HISS gives the (100) face of Fe-Pt-Ni compound FePt₂Ni (I4̄m2, No. 119) (5.6 Å thick) (remark: doubtful) an electron work function of 4.71 eV. rev-vdW-DF2 gives Br on the Se site (BrSe) (site 5 of 5) in Ta₂Pt₂Se₅Te₃ (P3m1, No. 156) (sublattice concentration 1/20) (remark: doubtful: it includes the strain energy of another functional's geometry) a substitution energy E_sub of 0.03 eV. MACE-MPA-0 (machine-learned potential) predicts that Ba₂SrLu₂O₅Te (I4/mmm, No. 139) has a bulk elastic modulus of 69 GPa. SevenNet-0 (machine-learned potential) gives the (112̄0) face of yttrium palladium arsenide Y₂PdAs₂ (P6₃mc, No. 186) (4.2 Å thick) a surface energy σ of 1.11 J/m^2. DFT-PBEsol predicts that the (101̄0) face of Nb₆CN₂ (P3̄1m, No. 162) (9.2 Å thick) has a calculated band gap Eg of 0.00 eV. DFT-HSE06 predicts that the (100) face of barium platinum silicide BaPtSi₃ (I4mm, No. 107) (11.0 Å thick) has an electron work function of 3.58 eV. DFT-PBEsol predicts that the (110) face of titanium zinc oxide Ti₂ZnO (Cmcm, No. 63) (8.7 Å thick) has an electron work function of 3.16 eV. HSEsol predicts that a (11-20) film of MoRuGe (about 8 Å thick (on the ordered crystal's own axes)) has an electron work function of 4.67 eV. DFT-r2SCAN gives the (001) face of yttrium bismuth sulfide Y₅Bi₄S (I4/m, No. 87) (12.3 Å thick) a surface energy σ of 0.47 J/m^2. HISS+SOC predicts that a (110) film of ordered In₀.₅Ga₀.₅As (thickness ≈ 8 Å, Sb substituted for the outermost As) has a calculated direct gap Eg,dir of 1.589 eV. DFT-HSE06 gives the (112̄0) face of potassium gadolinium sulfide KGdS₂ (R3̄m, No. 166) (6.1 Å thick) a calculated band gap Eg of 2.50 eV. Experimentally, KGdS2 (R-3m) has an optical gap of 3.76 eV (at room temperature, from photoluminescence excitation spectra, on an Eu-doped single crystal). PBEsol+D3(BJ) gives Ba₈SiGeBr₈ (P1̄, No. 2) (remark: doubtful: it includes the strain energy of another functional's geometry) a mixing energy relative to Ba₄SiBr₄ and Ba₄GeBr₄ in the C2/m structure of 0.055 meV/atom. r²SCAN+SOC gives Sn substituting for Al in Mg3ZnAl3 (P63/m) (1 in 12) (remark: doubtful: it includes the strain energy of another functional's geometry) a substitution energy E_sub of 0.40 eV. DFT-HSE06 gives the (010) face of lanthanum yttrium sulfide LaY₃S₆ (P2₁/m, No. 11) (7.9 Å thick) a calculated band gap Eg of 2.95 eV. DFT-r2SCAN gives BaSr₃Zr₂S₄Te₄ (Amm2, No. 38) a ΔEf of -1.93 eV atom⁻¹. SevenNet-l3i5 (machine-learned potential) predicts that a neutral Ni vacancy in Ni2Al9 (P21/c) (44-atom cell, Al-rich) has an energy of formation of 0.46 eV.